cubic BaF2 [Fm-3m]; PBE; m$_{e}$* 0.48 m₀
MgHgS$_{2}$ [P-4m2], (001) biaxial strain, ε = +2%; PBE+D3; m$_{e}$* 0.16 m₀
antifluorite lithium selenide [Fm-3m], (001) biaxial strain, ε = +0.5%; LDA (remark: doubtful); m$_{e}$* 0.37 m₀
cubic zinc telluride, +2% [111] uniaxial strain; PBE; m$_{e}$* 0.09 m₀; vs experiment: unstrained ZnTe (F-43m): electron mass = 0.124 m_e
HfSiO4 [I41/amd], at 12 GPa; PBEsol (remark: doubtful); m$_{e}$* 1.54 m₀
defect chalcopyrite cadmium thiogallate, at p = 1.5 GPa; PBEsol; m$_{e}$* 0.21 m₀; vs experiment: CdGa2S4 (I-4) at ambient pressure: electron mass = 0.19 m_e (single crystal, in the basal plane, 10 K, analysis of measured exciton spectra)
antiperovskite potassium auride oxide; PBEsol+D3; m$_{e}$* 0.31 m₀
cesium auride [Pm-3m], (110) biaxial strain, ε = +2.4%; WC (remark: doubtful); m$_{e}$* 0.22 m₀
tetragonal BaO2 [I4/mmm], at 5 GPa; r²SCAN; m$_{e}$* 0.52 m₀
zinc-blende ZnSe [F-43m], uniaxial [001] strain of +2%, laterally clamped; PBE; m$_{e}$* 0.08 m₀; vs experiment: unstrained ZnSe (cubic, F-43m): electron mass = 0.17 m_e
half-Heusler TiPtGe [F-43m]; PBEsol; m$_{e}$* 0.54 m₀
mercuric fluoride [Fm-3m], at p = 1.5 GPa; PBEsol; m$_{e}$* 0.26 m₀
half-Heusler ZrNiGe; PBEsol; m$_{e}$* 0.64 m₀
SnSiO4 [I41md]; PBEsol; m$_{e}$* 0.28 m₀
zinc-blende ZnO, +2.4% [110] uniaxial strain; r²SCAN; m$_{e}$* 0.18 m₀; vs experiment: unstrained ZnO (P63mc): electron mass = 0.28 m_e (density-of-states)
boron subphosphide [R-3m], (0001) biaxial strain, ε = -1.2%; WC; m$_{e}$* 0.38 m₀
rorisite (CaFCl) [P4/nmm], (001) biaxial strain, ε = -3%; PBEsol; m$_{e}$* 0.64 m₀
ScCuS$_{2}$ [P3m1]; LDA; m$_{e}$* 0.62 m₀
zinc-blende GaAs [F-43m], -3% biaxial strain in the (111) plane; PBE; m$_{e}$* 0.02 m₀; vs experiment: unstrained GaAs (zinc blende, F-43m): electron mass = 0.067 m_e (literature value)
magnesium oxide [Fm-3m], (111) biaxial strain, ε = -2.4%; PBEsol; m$_{e}$* 0.36 m₀
silicon diselenide [P3$_{2}$21]; PBEsol; m$_{e}$* 0.42 m₀
argutite (germanium dioxide); PBEsol; m$_{e}$* 0.23 m₀
geikielite (magnesium titanate) [R-3]; PBEsol (remark: doubtful); m$_{e}$* 3.60 m₀
InAl$_{2}$N$_{3}$ [P3m1]; PBE; m$_{e}$* 0.19 m₀
antifluorite rubidium sulfide [Fm-3m], (001) biaxial strain, ε = +1.6%; MS2; m$_{e}$* 0.37 m₀
rock-salt sodium chloride, at p = 6 GPa; PBEsol; m$_{e}$* 0.37 m₀
zinc silicate [Fd-3m]; r²SCAN; m$_{e}$* 0.33 m₀
cubic gallium phosphide, +1.5% biaxial strain parallel to (001), zero out-of-plane strain; PBEsol (remark: doubtful: the k-points may have missed a band edge, or a crossing of bands); m$_{e}$* 0.33 m₀; vs experiment: GaP (F-43m): electron mass = 0.25 m_e (n-type, cyclotron mass, B along [100], pulsed-field cyclotron resonance)
MgZn$_{2}$O$_{3}$ [I-4m2]; RPBE+D3; m$_{e}$* 0.23 m₀
3C-SiC [F-43m]; r²SCAN; m$_{e}$* 0.29 m₀; vs experiment: electron mass = 0.31 m_e (zincblende)
CuScO2 [R-3m], on the lattice of CuInO2; PBEsol (remark: doubtful); m$_{e}$* 0.77 m₀
zircon-type lutetium phosphate [I4$_{1}$/amd]; LDA; m$_{e}$* 0.47 m₀